DFT results

scheelite-type hafnium germanate / AM05 / modulus of elasticity in shear (isotropic) 97.5 GPa / isotropic Young's modulus 257 GPa / isotropic Poisson ratio ν 0.316 / C11 430 GPa / C12 178 GPa / C13 140 GPa
B2 MgAg (Pm-3m) / B3LYP / modulus of elasticity in shear (isotropic) 30.6 GPa / isotropic Young's modulus 78.4 GPa / isotropic Poisson ratio ν 0.282 / C11 82.5 GPa / C12 48.6 GPa / C13 48.6 GPa; vs experiment: C11 = 87.2 GPa (beta', single crystal, 77 K), C12 = 56.35 GPa (beta', single crystal, 300 K)
Al (Fm-3m) / DFT-PBEsol / modulus of elasticity in shear (isotropic) 33.1 GPa / isotropic Young's modulus 87.7 GPa / isotropic Poisson ratio ν 0.324 / C11 121 GPa / C12 64.5 GPa / C13 64.5 GPa; vs experiment: shear modulus = 27.2 GPa (A1 (fcc), polycrystal), Young's modulus = 71 GPa (in tension), Poisson's ratio = 0.345 (293 K, isotropic aggregate), C11 = 107 GPa (single crystal, 300 K), C12 = 62 GPa (fcc, single crystal, 298 K)
rock-salt barium sulphide (Fm-3m) / AM05 / modulus of elasticity in shear (isotropic) 25.2 GPa / isotropic Young's modulus 63.3 GPa / isotropic Poisson ratio ν 0.258 / C11 95.2 GPa / C12 17.7 GPa / C13 17.7 GPa
Ti2AlN (P63/mmc) / vdW-DF2 / modulus of elasticity in shear (isotropic) 106 GPa / isotropic Young's modulus 254 GPa / isotropic Poisson ratio ν 0.198 / C11 275 GPa / C12 59.8 GPa / C13 82.7 GPa; vs experiment: shear modulus = 120 GPa (211 MAX phase), Young's modulus = 277 GPa (211 MAX phase), Poisson's ratio = 0.238 (ultrasonic pulse echo)
B1 rubidium chloride / HSE06+D3 / modulus of elasticity in shear (isotropic) 8.74 GPa / isotropic Young's modulus 22.6 GPa / isotropic Poisson ratio ν 0.294 / C11 46.6 GPa / C12 4.2 GPa / C13 4.2 GPa; vs experiment: shear modulus = 7.63 GPa (rock salt, 295 K, Hill average from single-crystal stiffnesses, ultrasonic pulse), Young's modulus = 19 GPa (polycrystal, 298 K), Poisson's ratio = 0.295 (rock salt, 298 K, Hill average of single-crystal elastic constants, ultrasonic pulse), C11 = 36.45 GPa (rock salt, single crystal), C12 = 6.2 GPa (rock salt, single crystal)
hcp Cd (P63/mmc) / DFT-PBE / modulus of elasticity in shear (isotropic) 14.0 GPa / isotropic Young's modulus 37.7 GPa / isotropic Poisson ratio ν 0.349 / C11 80.0 GPa / C12 43.6 GPa / C13 30.0 GPa; vs experiment: shear modulus = 24.2 GPa, Young's modulus = 49.9 GPa (isotropic), Poisson's ratio = 0.3 (isotropic), C11 = 115.8 GPa (hcp, single crystal), C12 = 39.6 GPa (hcp, single crystal, 298 K), C13 = 40.6 GPa (hcp, single crystal)
kagome metal Bi5CsTi3 / revPBE / modulus of elasticity in shear (isotropic) 10.2 GPa / isotropic Young's modulus 26.0 GPa / isotropic Poisson ratio ν 0.277 / C11 66.4 GPa / C12 27.3 GPa / C13 7.2 GPa
benitoite (BaO9Si3Ti) / vdW-DF-cx / modulus of elasticity in shear (isotropic) 57.0 GPa / isotropic Young's modulus 147 GPa / isotropic Poisson ratio ν 0.287 / C11 185 GPa / C12 66.0 GPa / C13 81.5 GPa
tephroite (manganese(II) orthosilicate) / r2SCAN0 / modulus of elasticity in shear (isotropic) 57.6 GPa / isotropic Young's modulus 151 GPa / isotropic Poisson ratio ν 0.314 / C11 174 GPa / C12 96.2 GPa / C13 90.6 GPa; vs experiment: shear modulus = 54 GPa (olivine, single crystal, 298 K, isotropic average), Poisson's ratio = 0.32 (single crystal, 295 K, Brillouin spectroscopy)
dhcp lanthanum metal (P63/mmc) / revPBE+D3 / modulus of elasticity in shear (isotropic) 19.2 GPa / isotropic Young's modulus 46.2 GPa / isotropic Poisson ratio ν 0.202 / C11 54.3 GPa / C12 17.4 GPa / C13 6.8 GPa; vs experiment: shear modulus = 14.9 GPa (dhcp), Young's modulus = 37.9 GPa, Poisson's ratio = 0.28 (polycrystal, 295 K)
K2SO4 (Pnma) / DFT-PBEsol / modulus of elasticity in shear (isotropic) 15.3 GPa / isotropic Young's modulus 39.4 GPa / isotropic Poisson ratio ν 0.285 / C11 56.1 GPa / C12 21.0 GPa / C13 19.5 GPa; vs experiment: shear modulus = 17.4 GPa, Young's modulus = 44.1 GPa, Poisson's ratio = 0.27